Calculated properties

BiZn<sub>2</sub>VO<sub>6</sub> (No. 62) / r2SCAN meta-GGA / volume: 13 Å³ per atom
C11b Ti<sub>2</sub>Pd / r²SCAN+rVV10 / volume: 16 Å³ per atom [experimental value: volume = 16.00 Å³/atom (diffraction)]
Er<sub>3</sub>Rh<sub>3</sub>Ga<sub>8</sub> (No. 71) / r2SCAN meta-GGA / volume: 18 Å³ per atom
PdCu<sub>4</sub> (No. 84) / r2SCAN meta-GGA / volume: 12 Å³ per atom [experimental value: volume = 12.44 Å³/atom (diffraction)]
Ba<sub>4</sub>In<sub>2</sub>O<sub>7</sub> (No. 14) / r2SCAN meta-GGA / volume: 18 Å³ per atom
wurtsalt ZnZrN<sub>2</sub> (No. 156) / r²SCAN+rVV10 / volume: 12 Å³ per atom
chalcopyrite magnesium germanium arsenide / HSEsol / volume: 24 Å³ per atom
NaFe<sub>2</sub>Si<sub>2</sub> (No. 139) / r2SCAN meta-GGA / volume: 15 Å³ per atom
Cu2InAlS4 (I-4) / r²SCAN+rVV10 / volume: 19 Å³ per atom
GaTa<sub>3</sub>O<sub>9</sub> (No. 26) / r²SCANh / volume: 12 Å³ per atom
Li2MnV(PO4)2 (P21/m) / r2SCAN meta-GGA / volume: 11 Å³ per atom
kappa-gallia (No. 33) / r2SCAN meta-GGA / volume: 10 Å³ per atom [experimental value: Ga2O3 (C2/m): volume = 10.44 Å³/atom (273 K, diffraction)]